Simulation summary

Task: estimate the revTPSS result for perovskite ZrBaS3.
Answer: formation energy from the elements -1.9 eV atom⁻¹

Q: What does r²SCAN0 give for tetragonal ThOSe [P4/nmm]?
A: The calculated bandgap energy is 2.6 eV.
Measurements on it find a band gap of 1.65 eV (single crystal, single-crystal optical absorption).

Task: estimate the LAK result for chalcopyrite GaCuSe2 [I-42d].
Answer: second-order elastic constant C33 91.3 GPa, second-order elastic constant C44 46.4 GPa and second-order elastic constant C66 46.2 GPa

Task: estimate the PBE+U result for cubic CoSb3 [Im-3].
Answer: a-axis lattice constant 9.112 Å
Experimentally, it has a = 9.034 Å (skutterudite, 298 K).

Task: estimate the DFT-PBEsol result for cubic SrN2O6 [Pa-3].
Answer: second-order elastic constant C33 46.0 GPa, second-order elastic constant C44 18.2 GPa and second-order elastic constant C66 18.2 GPa
When it is measured, the C44 is 15.9 GPa (cubic, single crystal, 293 K).

Q: What does RPBE give for zinc-blende BP?
A: The incompressibility is 155 GPa.
As measured, BP (F-43m) has a bulk modulus of 165 GPa (cubic).

Task: estimate the revPBE result for cubic In2CdS4.
Answer: formation energy from the elements -0.6 eV atom⁻¹

Task: estimate the r²SCANh result for VMoO5 [P4/n] (remark: in its own antiferromagnetic order).
Answer: total magnetic moment per atom 0.0 μ_B/atom